{"compound": "AlIn₃N₄", "space_group": "#166", "method": "PET-MAD-S 1.6 (machine-learned potential)", "average volume per atom [Å3/atom]": 11.5}
{"compound": "In₆SbAs₅", "space_group": "#8", "method": "optB86b-vdW", "calculated bandgap energy [eV]": 0.00}
{"compound": "PtSrTeO₆", "space_group": "#149", "system": "(0001) in-plane biaxial strain of -4.5%", "method": "DFT (LDA)", "calculated lowest direct bandgap [eV]": 3.026}
{"compound": "Ga₂Ba", "space_group": "#141", "method": "r²SCAN-L", "average volume per atom [Å3/atom]": 28.5}
{"compound": "AgTi₆Te₂", "space_group": "#189", "method": "DFT-PBEsol", "average volume per atom [Å3/atom]": 17.9}
{"compound": "famatinite Cu₃SbS₄", "space_group": "#121", "method": "PET-OMAD-S (machine-learned potential)", "mean κ_lat (T = 300 K) [W/(m K)]": 6.066, "κL (⊥ c, 300 K) [W/(m K)]": 6.309, "c-axis κ_lat at room temperature [W/(m K)]": 5.582, "direction-averaged lattice contribution to the thermal conductivity at room temperature with every element isotopically pure [W/(m K)]": 6.113, "expt.": "thermal conductivity = 2.7 W/(m K) (famatinite, 300 K), thermal conductivity = 3.96 W/(m K) (polycrystal, 300 K), thermal conductivity = 3.4 W/(m K) (polycrystal, 98% dense, 300 K, laser flash)"}
{"compound": "InMnAgS₃", "space_group": "#1", "system": "(001) in-plane biaxial strain of -1%", "method": "DFT (r2SCAN)", "average volume per atom [Å3/atom]": 23.3}
{"compound": "TiNb", "space_group": "#65", "method": "DFT (r2SCAN)", "near-Fermi-level density of states (DOS, window half-width ≈ 0.2 eV) [states/eV per atom]": 1.608, "average Fermi velocity [10⁵ m/s]": 3.665, "ħω_p (directional average) [eV]": 6.486, "direction-averaged ρλ [10⁻¹⁶ Ω m²]": 5.202}